Calculated properties

Measurements on HgSe (F-43m) find a volume of 28.15 Å³/atom (diffraction). Calculations on cinnabar-type HgSe [P3221, no. 154] with HSE06+D3 yield a cell volume per atom of 25.0 Å3/atom.
Calculations on Mo2Si [I4/mcm, no. 140] with r²SCAN yield a cell volume per atom of 14.4 Å3/atom.
Experiment gives Ag3FeV2O8 (C2/c) a volume of 12.84 Å³/atom (293 K, diffraction). With r²SCAN, we obtain for Ag3FeV2O8 [C2/c, no. 15] a cell volume per atom of 12.8 Å3/atom.
With r²SCAN, we obtain for NdZrH4 [I41/amd, no. 141] a cell volume per atom of 11.2 Å3/atom.
With HSEsol, we obtain for Cs2ZnTiS4 [Fddd, no. 70] a cell volume per atom of 30.4 Å3/atom.
With r2SCAN+U, we obtain for MgCo2Mn2O8 [Imm2] a cell volume per atom of 10.2 Å3/atom.
With r²SCAN, we obtain for VMo5B4 [P4/m, no. 83] a cell volume per atom of 11.1 Å3/atom.
With r2SCAN+U, we obtain for ScMoO4 [Pbcn, no. 60] a cell volume per atom of 11.5 Å3/atom.
Calculations on delafossite AuAlO2 [R-3m, no. 166] with HSE06 yield a cell volume per atom of 11.1 Å3/atom.
Experimentally, KCuO (I4/mmm) has a volume of 19.82 Å³/atom (diffraction). With r2SCAN+U+rVV10, we obtain for KCuO [I4/mmm, no. 139] a cell volume per atom of 19.1 Å3/atom.
Calculations on Ca7Tl2AlO2 [Amm2, no. 38] with vdW-DF-cx yield a cell volume per atom of 22.6 Å3/atom.
Calculations on ScMg3Rh4 [R-3m, no. 166] with r²SCAN yield a cell volume per atom of 15.1 Å3/atom.
Calculations on K2SnO2 [P-1] with r2SCAN+rVV10 yield a cell volume per atom of 21.2 Å3/atom.
With r²SCAN, we obtain for GaAl3As4 [P-43m, no. 215] a cell volume per atom of 22.8 Å3/atom.
Calculations on Y3ZnN [Pm-3m] with r²SCAN yield a cell volume per atom of 21.6 Å3/atom.
With r²SCAN, we obtain for AlS [R3m] a cell volume per atom of 22.7 Å3/atom.